- Pb6S3SeTe2 (C2/m), (100) surface, 6.6 Å film: PET-MAD-S 1.6 (machine-learned potential) surface energy 0.5 J/m²
- Ti$_3$CN$_2$(100) surface (P2$_1$/m), 15.7 Å thick film: GGA-PBE surface energy 2.9 J/m²
- BeGeAs2 (R3m), (11-20) surface, 7.6 Å film: RPBE ionization energy 4.9 eV
- ThMn$_2$Ge$_2$(100) surface (I4/mmm), 6.0 Å thick film: GGA-PBEsol magnetic moment per atom 0.9 μB/atom
- cotunnite-type zirconia (Pnma): GGA-PBEsol average volume per atom 10 Å³/atom; vs observed: ZrO2 (P21/c): volume 11.88 Å³/atom (diffraction)
- Hf$_2$ZrTi$_2$N$_5$ (C2/m), Nb$_{\mathrm{Ti}}$ center, substituted fraction x = 1/6: GGA-PBE density of states within about 0.4 eV of the Fermi energy 0.368 states/eV per atom
- PdNb$_2$S$_3$Se$_3$, V$_{\mathrm{Nb}}^{0}$ center (next to 4 S and 3 Se) in a sheet, 27-atom supercell, referenced to the pure elements: r²SCAN defect formation energy 5.9 eV
- rutile MoO2 (P42/mnm), (001) surface, 5.4 Å film: WC electron work function 4.1 eV; vs observed: MoO2 (monoclinic distorted rutile, P21/c): work function 5.15 eV (VLEED)
- Cu2CdSnTe4 (I-42m), neutral Cd vacancy, 32-atom cell: GGA-PBE theoretical energy separation between the highest filled and lowest empty states 0.000 eV
- TaNb2N3 (Amm2): r²SCAN density of states within about 0.4 eV of the Fermi energy 0.078 states/eV per atom
- Cd$_6$Te$_3$S$_2$Se (Cm): vdW-DF m$_h$* (harmonic average over directions) 0.149 m₀, alloy formation enthalpy from the Cm parent compounds Cd$_6$S$_5$Se and Cd$_6$Te$_5$Se 17.34 meV atom⁻¹
- W$_3$Ge$_2$Si$_4$(001) surface (C2/m), 13.5 Å thick film: rSCAN electron work function 4.1 eV
- hafnium nitride (HfN) (P6$_3$/mmc): GGA-PBE (remark: doubtful) Fermi-surface average of v$_F$ 5.373 10⁵ m/s
- Al3Sb2As (P3m1), (11-20) surface, 8.6 Å film: SCAN theoretical band-gap energy 1.0 eV
- Mn$_2$Ru$_3$(001) surface (Immm), 13.3 Å thick film: GGA-PBE (remark: not the ground state) density of states within about 0.2 eV of the Fermi energy 1.304 states/eV per atom, spin polarization ratio near the Fermi energy 15.90 %, largest atomic spin magnetic moment 2.082 μ_B
- CdZnSeTe(11-20) surface (R3m), 8.6 Å thick film: r²SCAN surface energy 0.3 J/m²
- Hf$_2$CSn MAX phase (P6$_3$/mmc), B$_{\mathrm{C}}$ center, substituted fraction x = 1/8: r²SCAN (remark: doubtful) energy of substitution 0.8 eV
- ScAlIn$_2$O$_6$ (R3): GGA-PBEsol crystal density 5.841 g/cm^3, average nearest-neighbor distance 1.988 Å, cell parameter a 5.290 Å, c lattice constant 13.99 Å, mean separation ⟨d⟩ between indium and its 6 closest neighbors 2.187 Å, mean separation ⟨d⟩ between aluminum and its 6 closest neighbors 1.950 Å
- HfTaC$_2$ (P4/mmm): GGA-PBEsol density of states within about 0.4 eV of the Fermi energy 0.241 states/eV per atom
- AuGa2 (Fm-3m), (110) surface, 8.8 Å film: PET-OMat-S (machine-learned potential) surface energy 0.6 J/m²
- NiAgCu$_2$(010) surface (P2$_1$/m), 5.3 Å thick film: MACE-MPA-0 (machine-learned potential) surface energy 1.2 J/m²
- Ti2SeS3, sheet: GFN1-xTB (tight binding) (remark: doubtful: the cell and its end members may not have kept one structure) enthalpy of mixing from the two-dimensional end members TiS$_2$ and TiSe$_2$ of the same structure type -11.53 meV atom⁻¹
- 4H-cadmium iodide, ultrathin sheet, layer number N = 1: GGA-PBEsol theoretical band-gap energy 2.4 eV; vs observed: CdI2 (P63mc): band gap 3.2 eV (an indirect gap, at an unstated temperature, by optical absorption, on a single crystal)
- CaB$_3$C$_3$ (R3m), H$_{\mathrm{i}}^{0}$ center, 28 atoms per supercell: GGA-PBE density of states within about 0.4 eV of the Fermi energy 0.257 states/eV per atom
- SnSi$_4$C$_5$ (P3m1), V$_{\mathrm{C}}^{0}$ center (site 2 of 5), 40 atoms per supercell: GGA-PBEsol average nearest-neighbor outward relaxation at the defect site 0.006 Å, maximum displacement of a host atom from its unrelaxed position 0.170 Å
- ZrSiC$_2$ (R3m), C$_{\mathrm{Si}}^{0}$ center, 28 atoms per supercell: HSE06 theoretical largest gap near E$_F$ 1.576 eV, theoretical energy separation between the highest filled and lowest empty states 1.576 eV
- Cd2Zn2SeTe3 (R3m): Stillinger-Weber (force field) C$_{44}$ 19.46 GPa
- NaGaSiGeO$_6$ (C2): MACE-MPA-0 (machine-learned potential) compression modulus 101 GPa
- Rh2P (Fm-3m): r²SCAN+rVV10 density of states within about 0.4 eV of the Fermi energy 0.335 states/eV per atom
- cadmium chloride (CdCl$_2$) (R-3m): SCAN (remark: doubtful: it includes the strain energy of another functional's geometry) formation energy -1.4 eV atom⁻¹; vs observed: formation enthalpy -391.5 kJ/mol (C19, 298.15 K)
- MgZnNF (P-6m2), (11-20) surface, 5.3 Å film: GGA-PBEsol surface energy 0.7 J/m²
- Ge$_2$STe(010) surface (Cm), 8.0 Å thick film: GGA-PBEsol CBM depth below vacuum 4.1 eV